Crystal, Space group, Case, Functional, Remark, Electron affinity χ [eV], lab value
rhombohedral Sb2SeTe2, R3m, "nanosheet, 2-layer-thick film", r²SCAN+D4, doubtful, 4.86, -
chalcopyrite ZnSnAs2 (110), -, 10.3 Å thick, HSE06 hybrid DFT, -, 4.33, -
rutile SnO2, P42/mnm, "(001) surface, 8.1 Å film", optB86b-vdW, -, 6.18, SnO2 (P42/mnm): electron affinity = 4.3 eV
α-GeTe, R3m, "(11-20) surface, 16.6 Å film", HSEsol, -, 4.03, "GeTe (R3m): electron affinity = 4.2 eV (2e+20 carriers per cm³, from Al-Al2O3-GeTe junction, tunnelling)"
trigonal ordered InP0.5As0.5 (11-20), P3m1, 4.2 Å thick, GGA-PBEsol, -, 3.62, -
rhombohedral InSbSeTe2, R3m, "nanosheet, 1L nanosheet", HSE06 hybrid DFT, -, 4.75, -
zinc-blende HgS (110), -, 6.2 Å thick, GGA-PBE, -, 4.75, -
ordered SnTe0.5Se0.5, -, nanosheet, HSE06@PBE, -, 3.23, -
wurtzite InSb, P63mc, "(11-20) surface, 9.2 Å film", SCAN, -, 3.82, InSb (F-43m): electron affinity = 4.6 eV
alpha-GeSe, Pnma, "nanosheet, 1L nanosheet", r2SCAN meta-GGA, -, 3.32, GeSe (Pnma): electron affinity = 4.27 eV (ionisation energy less the band gap)
monoclinic GeSiN2O (100), P21, 19.2 Å thick, HSEsol, -, 3.22, -
WS2, P63/mmc, "sheet, 1 layer", MS2, -, 3.83, "WS2 (R3m): electron affinity = 3.62 eV (film, 1 layer, inverse photoemission with UPS)"